At the PBEsol level, V4TaCN4 (P3m1) (remark: without LO-TO splitting) shows a highest zone-center phonon of 714 cm-1.
At the r²SCAN level, AuInS4 (C2/m) shows a density of states within about 0.2 eV of the Fermi level of 0.334 states/eV per atom.
According to HSE06, In2Al2P3As (R3m) (on the lattice of In2Ga2P3As) has a calculated smallest direct gap of 1.650 eV.
At the HISS+SOC level, Nb2TaB6 (R-3m) shows a density of states within about 0.2 eV of the Fermi level of 0.274 states/eV per atom.
At the B3LYP level, ordered Ga0.6Al0.4P0.4Sb0.6 (R3m) shows a calculated smallest direct gap of 0.998 eV.
According to PBEsol, ordered Ba0.5Sr0.5CaLa2O5 (I422) (remark: without LO-TO splitting) has a highest zone-center phonon of 610 cm-1.
According to HSE06, Al2STe2 (Imm2) has an electron effective mass of 0.36 m_e.
At the r2SCANh level, AgMoFr2Cl6 (Fm-3m) shows a magnetic moment of 0.30 μB/atom.
According to PBEsol, ReMoB2 (Amm2) (on the lattice of ReCrB2) has a density of states within about 0.2 eV of the Fermi level of 0.386 states/eV per atom and a mean Fermi velocity of 6.915 10⁵ m/s.
At the PET-OMAD-S (machine-learned potential) level, Pb2CdS2Se (P-3m1) shows a formation energy of -0.53 eV/atom.
According to PBEsol+SOC, ordered Sr2.5Ca0.5MgAg2 (I4/mmm) (cell parameters taken from BaSr5Mg2Ag4) has a density of states within about 0.4 eV of the Fermi level of 0.777 states/eV per atom.
At the HSE06+BSE level, Ba3As2O8 (R-3m) shows a binding energy of the lowest direct exciton of 1.311 eV and a refractive index at 589 nm with excitons of 1.862.
At the HSE06 level, ordered SnS1.5Se0.5 (Ima2) shows a calculated band gap of 1.61 eV.
According to PBEsol, Ag2InGaTe4 (I-42m) has a formation energy of -0.21 eV/atom.
When CaB2C2 (I4/mcm) is measured, a = 5.373, c = 7.415 Å (X-ray powder diffraction). At the r²SCAN level, CaB2C2 (I4/mcm) shows a lattice constant a of 5.350 Å, a lattice constant c of 7.415 Å, a density of 2.683 g/cm³ and a mean distance to the nearest neighbour of 1.769 Å.
According to DSH, AlGaBP3 (P3m1) (-0.75% (0001) biaxial strain) has a calculated band gap of 1.64 eV.
According to HSE06, PtHf2Si2 (Immm) has a volume of 16.5 Å³/atom.
At the r²SCAN level, RhRbCs2Cl6 (Fm-3m) (shear strain of +1.5% between the [110] and [001] directions) shows a mean distance to the nearest neighbour of 2.715 Å, a shortest distance from Rb to its first shell of neighbours of 3.068 Å and a longest distance from Rb to its first shell of neighbours of 3.068 Å.
According to LDA, BiAgOSe (P4/nmm) ((110) plane strained biaxially by +3%, remaining dimensions unchanged) (remark: without LO-TO splitting) has a highest zone-center phonon of 402 cm-1.
According to PET-OMAD-S (machine-learned potential), SrPt3Ga4 (P4/mmm) (remark: without LO-TO splitting) has a highest zone-center phonon of 195 cm-1.
At the BEEF-vdW level, AuKSe2 (P4/mbm) (-3% (100) biaxial strain) shows a lowest optical phonon at the zone centre (negative if imaginary) of 21.92 cm⁻¹.
When Cd (P63/mmc) at ambient pressure is measured, the volume is 21.59 Å³/atom (diffraction). According to HSE06, hcp Cd (at 1.5 GPa) has a volume of 21.9 Å³/atom.
According to LDA, CuNiAs (P4/nmm) (cell parameters taken from NiZnAs) has a calculated band gap of 0.00 eV.
According to r²SCAN, C15 NbCr2 (Fd-3m) (+0.5% biaxial strain in the (001) plane) has a density of states within about 0.2 eV of the Fermi level of 0.997 states/eV per atom, an energy relative to the unstrained cell of 0.469 meV/atom and a mean in-plane stress, positive in tension of 1.115 GPa.
According to HSE06, CuBeF4 (P21/c) (remark: doubtful: two programs disagree under PBEsol) has a mean distance to the nearest neighbour of 1.713 Å.
At the vdW-DF3-opt1 level, Hf3S5Te (P3m1) shows a volume of 22.9 Å³/atom.
According to HSE06, ordered Sc0.625Ga0.375N (P4mm) (cell parameters taken from Sc5Al3N8) has a calculated band gap of 1.38 eV.
According to PBEsol, Sc2Se3 (R-3) has a volume of 23.7 Å³/atom.
At the LDA level, NbHf3C4 (Pm-3m) shows a formation energy of -0.94 eV/atom.
According to PBEsol, WTa2HfO10 (P4mm) (shear strain of +1.8% between the [110] and [001] directions) has a lowest optical phonon at the zone centre (negative if imaginary) of 29.69 cm⁻¹.
According to rVV10, SnSi2P3 (P1) has a bulk modulus of 39 GPa.
At the HISS+SOC level, ordered Mg0.5Cd0.25Hg0.25Te (I-4) (remark: without LO-TO splitting) shows a highest zone-center phonon of 259 cm-1.